First-principles data

crystal & space group & case & method & volume [Å3/atom] & experimental value \\
\hline
In₃AuSb₄ & I-42m & - & HSE06 & 33.6 & - \\
LaScCu₂O₂Te₂ & P4mm & - & PBEsol & 18.1 & - \\
RbTlSe & R3m & - & HSE12s+SOC & 37.7 & - \\
Pb₆Se₄S & C2 & - & r2SCAN & 30.1 & - \\
Pt₂AgZn & P4/mmm & - & PET-OMat-S (machine-learned potential) & 15.6 & - \\
CdHg3Se2Te2 & Cmm2 & - & GAM & 35.8 & - \\
Ga6Si5 & R-3c & - & PBEsol & 18.6 & - \\
BaAgSi₃ & I4mm & - & SevenNet-0 (machine-learned potential) & 21.5 & - \\
ScNi4Au & F-43m & +2.4% uniaxial strain along [111] & PBEsol & 12.8 & - \\
Ba₂Zn₄BiP₃ & C222 & - & PBEsol & 21.6 & - \\
orthorhombic zinc germanium nitride & - & +0.75% biaxial strain in the (001) plane & MACE-MPA-0 (machine-learned potential) & 12.0 & unstrained ZnGeN2 (Pna21): volume = 11.40 Å³/atom (diffraction) \\
TeSe2 & C2 & at 4 GPa & r2SCAN+D3(BJ) & 25.1 & - \\
BaRh2GeAs & I4mm & +1.5% biaxial strain in the (001) plane & vdW-DF2 & 24.2 & - \\
SnSi2 & Imma & at 1 GPa & GFN1-xTB (tight binding) & 24.4 & - \\
Ca₂SSe & R-3m & - & rSCAN & 24.5 & - \\
Cd₂SeTe & I-42d & at 2 GPa & LDA & 29.4 & - \\
Cu₅Mg & R32 & - & r2SCAN & 12.4 & - \\
Sc₂ZnAl & P4/mmm & +2% biaxial strain in the (110) plane & PBEsol & 19.0 & - \\
Sc5Nb2O12 & C2/m & - & PBEsol & 11.4 & - \\
NiPTe & P3m1 & - & BEEF-vdW & 19.2 & - \\
silicon diselenide (SiSe₂) & I-42d & - & OFR2 & 25.6 & SiSe2 (Ibam): volume = 28.28 Å³/atom (diffraction) \\
PdAu₂InSb₂ & P-4m2 & - & PBEsol & 22.5 & - \\
Cd₅S₂Se₃ & R3m & -1% biaxial strain in the (0001) plane & HSE06 & 27.2 & - \\
GeSi₃ & P-6m2 & - & Tersoff (force field) & 20.6 & - \\